First-principles data

Crystal & Symmetry & System & Method & Mean atomic volume [Å^3/atom] & measured \\
\hline
CoZr2 & I4/mmm & - & MACE-MPA-0 (machine-learned potential) & 18.6 & CoZr2 (I4/mcm): volume 18.62 Å³/atom (diffraction) \\
fluorite-type O2Sn & - & - & HSE06 & 10.7 & O2Sn (P42/mnm): volume 11.92 Å³/atom (diffraction) \\
FeLiSnTa & F-43m & - & PBEsol & 14.1 & - \\
BCSc4 & P-4m2 & 2:2 superlattice & PBEsol & 18.3 & - \\
Ag6Cu4ScZr & Pmm2 & 1:1 superlattice & MACE-MPA-0 (machine-learned potential) & 16.7 & - \\
Hf2TaNbCr8 & P-4m2 & 2 + 2 superlattice & HSE06 & 13.9 & - \\
NiPtCu6 & P4/nmm & 2 + 2 superlattice & r2SCAN & 11.9 & - \\
KO3Ta & Pm-3m & - & HSE06 & 12.7 & volume 12.69 Å³/atom (298 K, diffraction) \\
Al2CoPt2 & Imm2 & - & r2SCAN & 13.7 & - \\
Ag2AuPt & P-3m1 & 3:3 superlattice & MACE-MPA-0 (machine-learned potential) & 17.1 & - \\
ZnCdSe2 & R3m & 2 + 2 superlattice & HSE06 & 26.0 & - \\
Ca4Zn2Al & R-3m & - & HISS & 29.2 & - \\